DFT results

According to GGA-PBEsol, BaScAl2O6 (R-3) has a formation energy of -2.93 eV/atom.

At the DFT-LDA level, CaCdO2 (P4/nmm) shows a formation energy of -2.35 eV/atom.

At the SevenNet-l3i5 (machine-learned potential) level, HfSiO4 (F-43m) shows a formation energy of -3.07 eV/atom. As measured, HfSiO4 (I41/amd) has a formation enthalpy of -2050 kJ/mol (powder, 298 K, drop solution calorimetry).

At the PBEsol+D3 level, C2H3AuClN (P2_1/m) (remark: doubtful: it includes the strain energy of another functional's geometry) shows a formation energy of -0.05 eV/atom.

According to SevenNet-l3i5 (machine-learned potential), Ti3MoSi4 (Pm) has a formation energy of -0.71 eV/atom.

At the r²SCAN level, TaCo6Al5 (Cmmm) shows a formation energy of -0.52 eV/atom.

According to GGA-PBEsol, Ca8Te3SeCl8 (C2/m) has a formation energy of -1.96 eV/atom.

At the rev-vdW-DF2 level, Sn3Pt2S7Se3 (P3m1) shows a formation energy of -0.44 eV/atom.